First-principles data

Within PBEsol, cubic Laves phase MgZn₂ is found to have an enthalpy of formation of -0.13 eV atom⁻¹. In experiments on MgZn2 (P63/mmc), the formation enthalpy is -41.4 kJ/mol (298 K, acid solution calorimetry).
orthorhombic ordered AlAs₀.₂₅Sb₀.₇₅ [#38] was studied in PET-OMAD-S (machine-learned potential), where its enthalpy of formation equals -0.17 eV atom⁻¹.
trigonal WSiC₂ [#156] was studied in TPSS, where its enthalpy of formation equals 0.26 eV atom⁻¹.
Within RPBE, fluorite silicon dioxide (remark: doubtful: it includes the strain energy of another functional's geometry) is found to have an enthalpy of formation of -1.27 eV atom⁻¹. Experiment gives SiO2 (amorphous, glass) a formation enthalpy of -903.49 kJ/mol.
Within PBE, orthorhombic NbZr₂GeO₈ [#25] (remark: doubtful: it includes the strain energy of another functional's geometry) is found to have an enthalpy of formation of -2.62 eV atom⁻¹.
tetragonal GdPtSn₂ [#123] was studied in MACE-MPA-0 (machine-learned potential), where its enthalpy of formation equals -0.62 eV atom⁻¹.
Within PBEsol, MnNiCoPd [P4mm] is found to have an enthalpy of formation of 0.06 eV atom⁻¹.
monoclinic ordered Si₀.₅Ge₀.₁₂₅Sn₀.₃₇₅ [#3] was studied in revTPSS, where its enthalpy of formation equals 0.14 eV atom⁻¹.
monoclinic TaSnS₄ [#10] was studied in PBE+D3(BJ), where its enthalpy of formation equals -0.80 eV atom⁻¹.
SnSi3C2Ge2 [Pm] was studied in r²SCAN, where its enthalpy of formation equals 0.25 eV atom⁻¹.
Within LDA, monoclinic WTi₃Si₂Ta₂ [#6] (remark: doubtful: it includes the strain energy of another functional's geometry) is found to have an enthalpy of formation of -0.23 eV atom⁻¹.
orthorhombic WZrSi₂ [#26] was studied in LDA (remark: doubtful: it includes the strain energy of another functional's geometry), where its enthalpy of formation equals -0.43 eV atom⁻¹.
trigonal ordered Si₀.₅Ge₀.₅ [#156] was studied in r²SCAN, where its enthalpy of formation equals 0.02 eV atom⁻¹.
Within PET-OMat-S (machine-learned potential), orthorhombic HfMoN₂ [#44] is found to have an enthalpy of formation of -0.98 eV atom⁻¹.
B2 caesium bromide was studied in LDA, where its enthalpy of formation equals -2.27 eV atom⁻¹. In experiments on CsBr (Pm-3m), the formation enthalpy is -405.8 kJ/mol (298.15 K, evaluated thermochemical data).
Within revTPSS, tetragonal ditantalum boride [#140] (remark: doubtful: it includes the strain energy of another functional's geometry) is found to have an enthalpy of formation of -0.59 eV atom⁻¹.
Within RPBE, cubic RuCu₂Al [#216] is found to have an enthalpy of formation of -0.15 eV atom⁻¹.
monoclinic PbGeSSe [#6] was studied in LAK (remark: doubtful: it includes the strain energy of another functional's geometry), where its enthalpy of formation equals -0.39 eV atom⁻¹.
tetragonal LaYAl₂O₆ [#123] was studied in r²SCAN, where its enthalpy of formation equals -3.63 eV atom⁻¹.
Within r²SCAN, hexagonal Mg₁₄AlSb [#187] is found to have an enthalpy of formation of -0.02 eV atom⁻¹.
hexagonal Ta₃Al₃C₅ [#194] was studied in PBE, where its enthalpy of formation equals -0.33 eV atom⁻¹.
monoclinic Sc₂AlInN₄ [#5] was studied in PBE (remark: doubtful: it includes the strain energy of another functional's geometry), where its enthalpy of formation equals -1.08 eV atom⁻¹.
Within PET-OMAD-S (machine-learned potential), defect chalcopyrite CdGa2Se4 [I-4] is found to have an enthalpy of formation of -0.59 eV atom⁻¹.
Within r²SCAN, trigonal ZrSi₅C₆ [#156] is found to have an enthalpy of formation of -0.23 eV atom⁻¹.